[r²SCAN+D3(BJ)-ATM] C10H6Se2 (P-1, no. 2): average volume per atom = 12 Å³ per atom [lab value: volume 12.25 Å³/atom (298 K, diffraction)]
[HSE06] Ni2PdPtMn2 (P4/mmm, no. 123) (remark: doubtful: the result may have an error that comes from the set-up or the analysis): elastic stiffness c11 = 101.9 GPa, elastic stiffness c12 = -42.98 GPa, elastic stiffness c13 = 144.3 GPa, elastic stiffness c33 = 139.2 GPa
[r2SCAN] ZnCo3Re2 (P-3m1, no. 164): total magnetic moment per atom = 1.0 μB/atom
[LDA] CuSr2SeO6 (I4/m, no. 87) (remark: doubtful: it includes the strain energy of another functional's geometry): E_form = -2.0 eV/atom
[r2SCAN] Zn6Se5Te (P-3m1, no. 164): density of states within about 0.4 eV of the Fermi energy = 0.164 states/eV per atom
[SevenNet-l3i5 (machine-learned potential)] FeMn3Hf2 (R-3m, no. 166), (10-10) biaxial strain, ε = +1.5%: elastic strain energy = 3.518 meV/atom, mean in-plane stress (negative in compression) = 2.590 GPa
[PBEsol] PdMo (Pm-3m, no. 221): density of states within about 0.2 eV of the Fermi energy = 1.697 states/eV per atom, average band velocity magnitude at EF = 3.403 10⁵ m/s, energy relative to the Pmma phase = 500.7 meV/atom
[r2SCAN] ordered PbSnS1.5Te0.5 (Cm, no. 8): effective mass of electrons = 0.15 mₑ
[HSE06] Ni2AgPb (Fm-3m): density of states within about 0.4 eV of the Fermi energy = 0.392 states/eV per atom
[r2SCAN] CdGePAs (Pc, no. 7): average volume per atom = 24 Å³ per atom
[rVV10] C6Cl2N2S4 (P2_1/c, no. 14): average volume per atom = 16 Å³ per atom [lab value: volume 16.90 Å³/atom (293 K, diffraction)]
[r2SCAN] ZrNa2SeO6 (R-3, no. 148): average volume per atom = 11 Å³ per atom
[r2SCAN] FeSc2CaO6 (R-3, no. 148): a-axis length = 5.520 Å, unit-cell parameter c = 13.37 Å, calculated density = 3.980 g/cm³, average nearest-neighbor distance = 1.976 Å
[SG4] Mo5Nb3 (P4/mmm, no. 123): computed band-gap energy = 0.0 eV
[r2SCAN] ordered Sn0.5Ge0.5 (P6_3/mmc, no. 194): E_form = 0.3 eV/atom
[MACE-MPA-0 (machine-learned potential)] Co8TaW2Ti (P3m1, no. 156): bulk modulus = 210 GPa
[MACE-MPA-0 (machine-learned potential)] IrCuO4 (Cmmm): bulk modulus = 145 GPa
[HSE06] GaBN2 (P3m1, no. 156), (0001) biaxial strain, ε = +1%: effective mass of electrons = 0.37 mₑ
[r2SCAN] FeZrSi (P4/nmm, no. 129): E_form = -0.6 eV/atom
[vdW-DF2] ordered SrIrGe0.5Si0.5 (P4mm, no. 99): 589 nm reflectivity = 41.56 %, RI at 589 nm = 2.523, extinction coefficient at 589 nm = 2.204, RI at 193 nm = 1.337, extinction coefficient at 193 nm = 1.663
[vdW-DF-cx] InPdLi2 (F-43m, no. 216): average volume per atom = 16 Å³ per atom
[GLLB-SC] GaCdZnLiSe4 (I-4, no. 82), (110)-plane biaxial strain: +2.25%, cell clamped out of plane: orientationally averaged effective hole mass (harmonic average) = 0.401 mₑ
[AM05] Bi3Cd4Cs (P4/mmm, no. 123), uniaxial strain ∥ [110]: -1.2%: density of states within about 0.2 eV of the Fermi energy = 0.152 states/eV per atom
[PBEsol] Ni5Pt7 (Pmm2, no. 25), (010)-plane biaxial strain: +2%, cell clamped out of plane: density of states within about 0.4 eV of the Fermi energy = 1.478 states/eV per atom, spin polarization near EF = -42.65 %, maximum spin magnetic moment on a single atom = 0.821 Bohr magnetons, elastic strain energy = 17.45 meV/atom, mean in-plane stress (negative in compression) = 10.02 GPa
[HSE06] Fe3AlInSi3 (P-1), +1% biaxial strain in the (001) plane: a-axis length = 4.612 Å, lattice constant b = 6.477 Å, unit-cell parameter c = 7.602 Å, calculated density = 6.403 g/cm³, average nearest-neighbor distance = 2.310 Å, shortest Fe–neighbor distance in the first coordination shell = 2.220 Å
[PET-OMAD-S (machine-learned potential)] Pb2IrCa (Cmcm, no. 63), (001) biaxial strain, ε = +1%: elastic strain energy = 1.014 meV/atom, mean in-plane stress (negative in compression) = 0.654 GPa
[r2SCAN] Lu2C (R-3m, no. 166): elastic stiffness c13 = 24.36 GPa, elastic stiffness c33 = 141.1 GPa, elastic stiffness c44 = 23.36 GPa, Poisson's ratio (Hill) = 0.261, isotropic aggregate VP = 3.752 km s⁻¹, polycrystalline transverse sound velocity = 2.135 km s⁻¹
[r2SCAN] Ti3RuCoCu (I4/mmm), +0.75% biaxial strain in the (001) plane: perpendicular strain ε⊥ along the (001) normal = -0.873 %
[M06-HF] Hg4CdMg2Te7 (R3m, no. 160): computed band-gap energy = 5.3 eV
[BEEF-vdW] SnCdPb2Te4 (P-1, no. 2) (remark: doubtful: it includes the strain energy of another functional's geometry): E_form = -0.3 eV/atom
[revTPSS] cubic Ba2BiTaO6 (Fm-3m), at 2.5 GPa: orientationally averaged effective hole mass (harmonic average) = 0.353 mₑ
[r2SCAN] HfTi3C2N2 (Pmmm), -0.5% biaxial strain in the (001) plane: longest center-to-vertex distance in the C coordination polyhedron = 2.232 Å, perpendicular strain ε⊥ along the (001) normal = 0.276 %